| Formula | Method | Volume per atom [Å³/atom] | lab value |
|---|---|---|---|
| NaCl-type SrSe | PET-MAD-S 1.6 (machine-learned potential) | 30.8 | volume = 30.23 Å³/atom (diffraction) |